DFT results

PBEsol predicts that orthorhombic LiMg (Cmme, #67) (2/2 superlattice) has a total EPC strength λ of 0.300 and an electron mean free path (EMFP) at 300 K of 16.58 nm.

PBEsol predicts that cubic TiNbMo₂ (Fm-3m, #225) (remark: doubtful) has a total EPC strength λ of 0.637.

PBEsol gives WC-type niobium nitride (+2% [11-20] uniaxial strain, lateral dimensions fixed) (remark: doubtful) a total EPC strength λ of 0.104 and an electron mean free path (EMFP) at 300 K of 20.11 nm. As measured, unstrained NbN (Fm-3m) has an electron–phonon coupling constant of 0.906 (by McMillan's formula).

PBEsol gives cubic Au₃Cu (Pm-3m, #221) a total EPC strength λ of 0.184 and an electron mean free path (EMFP) at 300 K of 27.04 nm.

r2SCAN predicts that C15 ZrMo₂ (Fd-3m, #227) has a total EPC strength λ of 0.293 and an electron mean free path (EMFP) at 300 K of 9.800 nm.

PBEsol predicts that CsCl-type rhodium aluminide (pressure: 3 GPa) has a total EPC strength λ of 0.113 and an electron mean free path (EMFP) at 300 K of 58.60 nm.

r2SCAN gives rhombohedral Li₃In₂ (R-3m, #166) (+4.5% [1-100]/[0001] shear strain) a total EPC strength λ of 0.332 and an electron mean free path (EMFP) at 300 K of 14.53 nm.

PBEsol predicts that BaSn (Cmcm) (remark: doubtful) has a total EPC strength λ of 0.180 and an electron mean free path (EMFP) at 300 K of 8.950 nm.

PBEsol gives L12 ScGa3 (Pm-3m) (-2.25% biaxial strain in the (111) plane, other dimensions held) (remark: doubtful) a total EPC strength λ of 0.436. Experimentally, unstrained ScGa3 (Pm-3m) has an electron–phonon coupling constant of 0.45 (by McMillan's formula, inverted McMillan formula from Tc and the Debye temperature).

PBEsol predicts that rock-salt TiN (Fm-3m) (at 3 GPa) has a total EPC strength λ of 0.657 and an electron mean free path (EMFP) at 300 K of 4.535 nm.

r2SCAN gives B2 RuGa (Pm-3m, #221) (pressure: 1.5 GPa) a total EPC strength λ of 0.468 and an electron mean free path (EMFP) at 300 K of 6.159 nm.

PBEsol predicts that tetragonal Ti₂CuAg (P4/mmm, #123) (remark: doubtful) has a total EPC strength λ of 0.659.

PBEsol predicts that O1-lithium titanium disulfide (biaxially strained by -0.8% in the (11-20) plane) has a total EPC strength λ of 0.691 and an electron mean free path (EMFP) at 300 K of 2.030 nm.

PBEsol gives orthorhombic PtCu₃ (Pmmm, #47) a total EPC strength λ of 0.120 and an electron mean free path (EMFP) at 300 K of 30.67 nm.

PBEsol gives cubic LaB₆ (lanthanum hexaboride) (Pm-3m, #221) (pressure: 2.5 GPa) a total EPC strength λ of 0.202 and an electron mean free path (EMFP) at 300 K of 25.89 nm. In the lab, LaB6 (Pm-3m) at ambient pressure shows an electron–phonon coupling constant of 0.33 (by McMillan's formula, from superconducting transition temperature).

PBEsol gives Heusler TiRu2Al (Fm-3m) a total EPC strength λ of 0.483 and an electron mean free path (EMFP) at 300 K of 4.165 nm.

PBEsol gives CrB-type calcium monosilicide (pressure: 8 GPa) a total EPC strength λ of 0.241 and an electron mean free path (EMFP) at 300 K of 9.142 nm.

PBEsol predicts that CuAl3 (Cmmm) has a total EPC strength λ of 0.402 and an electron mean free path (EMFP) at 300 K of 14.46 nm.

PBEsol gives hexagonal BaAu₂ (P6/mmm, #191) (biaxially strained by -1% in the (10-10) plane) a total EPC strength λ of 0.311 and an electron mean free path (EMFP) at 300 K of 12.47 nm.

PBEsol gives orthorhombic HfSi₂ (hafnium disilicide) (Fddd, #70) a total EPC strength λ of 0.338 and an electron mean free path (EMFP) at 300 K of 12.07 nm.

r2SCAN gives NbMo (Pm-3m) a total EPC strength λ of 0.288 and an electron mean free path (EMFP) at 300 K of 15.43 nm.

PBEsol gives cubic HfAl₃ (hafnium trialuminide) (Pm-3m, #221) (lattice fixed to that of HfIr₃) a total EPC strength λ of 0.290 and an electron mean free path (EMFP) at 300 K of 15.32 nm.

PBEsol predicts that AlB2-type scandium diboride (+1.5% [11-20]/[1-100] shear strain) has a total EPC strength λ of 0.304 and an electron mean free path (EMFP) at 300 K of 13.78 nm.

PBEsol gives gamma titanium aluminide (under uniaxial strain of +2% in the [110] direction) a total EPC strength λ of 0.446 and an electron mean free path (EMFP) at 300 K of 4.950 nm.